Within PBEsol, Al2Pt2Y in I4/mmm is found to have a calculated band gap Eg of 0.0 eV. CClF5 in R3m was studied in r²SCAN+rVV10, where its calculated band gap Eg equals 3.6 eV. BrCl2InK2 in Immm was studied in HSE06, where its calculated band gap Eg equals 3.5 eV. Experiment gives Zn2NBr (Pna21) a band gap of 3.28 eV. Within TASK, Zn2NBr in I-42d is found to have a calculated band gap Eg of 2.9 eV. Within HSE06, AgSTl in Pnma is found to have a calculated band gap Eg of 1.1 eV. As measured, CdIn2Se4 (P-42m) has a band gap of 1.55 eV (photocurrent spectral response in a photoelectrochemical cell). spinel CdIn2Se4 in Fd-3m was studied in HSE06, where its calculated band gap Eg equals 1.1 eV. BiHgLi6 in R-3m was studied in PBEsol, where its calculated band gap Eg equals 0.0 eV. Within HSE06+D3, Br5Cd3I in P31m is found to have a calculated band gap Eg of 3.8 eV.